GGA-PBEsol gives Ga2InN3 (P3m1) (+6.75% shear strain between [11-20] and [0001]) (remark: doubtful: the gap is so narrow that the bands may be inverted) an electron band mass of 0.07 m_0.
rev-vdW-DF2 predicts that alpha-tin selenide (+1.5% uniaxial strain along [100]) has an a-axis lattice constant of 11.85 angstrom, a b-axis length of 4.210 angstrom, a cell length c of 4.411 angstrom, a ρ of 5.966 g/cm³, an average distance from each atom to its closest neighbor of 2.783 angstrom and a minimum first-shell distance around Se of 2.783 angstrom. In the lab, SnSe (orthorhombic Pnma layered) shows a = 11.501, b = 4.153, c = 4.445 Å (295 K, earlier experimental crystal structure, on the paper's own axes). In the lab, unstrained SnSe (orthorhombic, Pnma) shows a density of 6.18 g/cm³.
GGA-PBEsol predicts that B2 AgLi has an electronic density of states near the Fermi level (within about 0.2 eV) of 0.298 states/eV per atom.
GGA-PBE gives Mo2AlAuO8 (P2) (remark: without LO-TO splitting) an ω_max(Γ) of 779 cm-1.
optB88-vdW predicts that ZrHfCl8 (P-1) (-1.2% biaxial strain in the (100) plane) has a calculated min. direct gap of 3.461 eV.
GGA-PBEsol predicts that HfZr3O8 (P-4m2) (remark: doubtful) has a harmonic average of the effective mass of holes over crystal directions of 1.579 m_0.
PET-OMat-S+D3(BJ) (machine-learned potential) gives chalcopyrite magnesium silicon nitride a cell volume per atom of 10.5 Å^3/atom.
MACE-MPA-0 (machine-learned potential) predicts that a two-dimensional crystal of MoSeTe (-2.4% biaxial strain in its plane) has an E(ε) − E(0) of 13.02 meV/atom and a mean normal membrane stress (tension positive) of -2.581 N/m.